Computed values

r²SCAN run on KGdTe2 (R-3m) finished: compression modulus = 29 GPa
r²SCAN run on Co2PdPt4Cu (P4mm) (remark: the magnetic order is undecided) finished: magnetic moment per atom = 0.70 μ_B/atom
r2SCAN+rVV10 run on LaBiOTe2 (R-3m, No. 166) finished: V/N = 28.7 Å³ per atom
r²SCAN run on TiMnAu (P4/nmm, No. 129) finished: maximum local magnetic moment = 3.95 Bohr magnetons, μ_0M_s = 0.00 T, unsigned degree of spin polarisation at E_F = 0.0 %, E(lowest non-FM order) − E(FM) = -275.3 meV per magnetic atom
r²SCAN run on Mo2FeB2 (P4/mbm) finished: V/N = 10.5 Å³ per atom [measured: volume = 10.60 Å³/atom (diffraction)]
r²SCAN run on BeB2CN4 (I-4, No. 82) finished: mass density = 3.43 g cm⁻³, E_hull (compound itself excluded from the hull) = 140 meV/atom, cohesive energy (E_coh) = 6.22 eV/atom
GGA-PBE run on Cs4TiTe4 (P42/nmc) finished: magnetic moment per atom = 0.00 μ_B/atom
GGA-PBE run on YbSO4 (P6_422, No. 181) finished: V/N = 15.8 Å³ per atom
r2SCAN+U run on Sr4Fe3HfO12 (R-3, No. 148) finished: mass density = 6.12 g cm⁻³, E_hull (compound itself excluded from the hull) = 27 meV/atom
r2SCAN+rVV10 run on vanadium(III) oxybromide (R-3m, No. 166) finished: V/N = 15.9 Å³ per atom [measured: VOBr (Pmmn): volume = 17.92 Å³/atom (diffraction)]
r2SCAN+rVV10, harmonic run on LiCdI3 (P3m1) finished: lowest Γ-point optical phonon frequency (r2SCAN, negative if imaginary) = 23 cm^-1, r2SCAN maximum zone-center phonon frequency without the nonanalytic correction = 348 cm^-1, lowest cell-doubling phonon frequency (r2SCAN, negative if imaginary) = 12 cm^-1, phonon ω_min (r2SCAN, negative if imaginary, else 0) = 0 cm^-1, highest phonon frequency calculated with r2SCAN = 382 cm^-1, average phonon frequency (r2SCAN) = 119 cm^-1
HSE run on HgPtO2 (P2_1/c, No. 14) finished: calculated band-gap energy = 1.79 eV